First-principles data

DFT-r2SCAN run on Cu3Mg(OH)6Cl2 in P-3m1, trigonal finished: local spin moment on Cu = 0.70 μ_B
optB86b-vdW run on SrFe2As2 (strontium iron arsenide) in I4/mmm, tetragonal finished: atomic volume = 18.3 A^3/atom [experiment: volume 19.04 Å³/atom (diffraction)]
HSEsol run on colquiriite-type lithium strontium aluminum fluoride finished: calculated energy gap = 9.76 eV [experiment: optical gap 10.4 eV (optical absorption edge)]
DFT (LDA) run on CsTa3O6(SeO3)2 in P-3m1 finished: formation energy = -2.42 eV per atom